r²SCAN+rVV10 run on vacancy-ordered double perovskite cesium hexachlorostannate(IV), (111) surface, slab thickness = 17.9 Å finished: ionization potential = 7.1 eV
DFT-PBEsol run on indium(III) nitride (InN), (11-20) surface, slab thickness = 5.3 Å finished: ionization potential = 5.3 eV
DFT (LDA) run on anatase-type SnO2 (I41/amd), (100) surface, 6.0 Å film finished: ionization potential = 6.8 eV [lab value: SnO2 (rutile, P42/mnm): ionisation energy = 8.5 eV]
HSE06@PBE run on ordered Cd0.2Hg0.4Zn0.4Te (No. 8), (010) surface, slab thickness = 4.4 Å finished: ionization potential = 5.6 eV
rVV10 run on AuI (P42/ncm), sheet, 1 layer finished: ionization potential = 4.9 eV
HSE06@PBE run on chalcopyrite cadmium germanium phosphide, (110) surface, slab thickness = 10.1 Å finished: ionization potential = 5.8 eV
DFT-PBE run on BeCdSSe (No. 160), (11-20) surface, slab thickness = 3.9 Å finished: ionization potential = 6.3 eV
DFT-PBE run on argutite (germanium oxide), (100) surface, slab thickness = 4.5 Å finished: ionization potential = 8.6 eV
HSE06@PBE run on Mo2TeS3, sheet finished: ionization potential = 5.5 eV
DFT (LDA) run on chalcopyrite CuGaSe2 (I-42d), (110) surface, 6.0 Å film finished: ionization potential = 5.6 eV
PBE+D3 run on antimony(III) selenide (Sb2Se3) (No. 62), 2D form, 1-layer slab finished: ionization potential = 5.3 eV [lab value: Sb2Se3 (orthorhombic, Pbnm setting, Pnma): ionisation energy = 5.13 eV ((100) face, XPS valence band edge and secondary electron cut-off)]
DFT (LDA) run on ordered ZnS0.5Se0.5 (No. 160), (11-20) surface, slab thickness = 7.8 Å finished: ionization potential = 5.9 eV
DFT-PBEsol run on molybdenum dibromide dioxide (MoO2Br2), 2D form finished: ionization potential = 7.0 eV
optB88-vdW run on beryllium chloride (BeCl2) (No. 164), 2D form, 3-layer finished: ionization potential = 7.9 eV
DFT-HSE06 run on vacancy-ordered double perovskite cesium hexachlorotitanate, (111) surface, slab thickness = 17.6 Å finished: ionization potential = 7.5 eV
rev-vdW-DF2 run on Hf2ZrSe6 (No. 12), 2D form, 2-layer finished: ionization potential = 5.7 eV